First-principles data

DFT-PBEsol gives cubic Ni₂AlO₄ (Fd3̄m) a V/N of 9.3 Å³ per atom.

GFN1-xTB (tight binding) predicts that monoclinic Ga₃AlN₄ (Cm) (+1.2% [001] uniaxial strain) has a V/N of 12.9 Å³ per atom.

DFT-r2SCAN predicts that rhombohedral Sb₂B₃N₅ (R3m) has a V/N of 9.6 Å³ per atom.

SevenNet-0 (machine-learned potential) predicts that hexagonal ThPd₂H₂ (P6/mmm) (remark: doubtful: it relaxed to a cell whose proportions differ from the given one's by over 8%) has a V/N of 13.5 Å³ per atom.

MACE-MPA-0 (machine-learned potential) gives rhombohedral LiInO₂ (R3̄m) a V/N of 11.3 Å³ per atom.

DFT (LDA) predicts that hexagonal BePbN₂ (P6̄m2) has a V/N of 14.0 Å³ per atom.

DFT-PBEsol predicts that orthorhombic HfTiSi₄ (Amm2) has a V/N of 14.9 Å³ per atom.

DFT-PBEsol predicts that monoclinic CoPdSi₂ (P2₁) has a V/N of 12.2 Å³ per atom.

DFT-PBE predicts that Ga4Al2N5P (P3m1) (+1.2% biaxial strain in the (0001) plane) has a V/N of 12.9 Å³ per atom.

EAM (force field) predicts that orthorhombic PtCuAl₄ (Cmmm) (under 9 GPa) has a V/N of 15.7 Å³ per atom.

DFT-r2SCAN gives tetragonal Fe₃PdPtNi (P4mm) (remark: not the ground state) a V/N of 13.2 Å³ per atom.

DFT-PBE gives cubic ZrN a V/N of 12.2 Å³ per atom. In experiments on it, the volume is 11.99 Å³/atom (diffraction).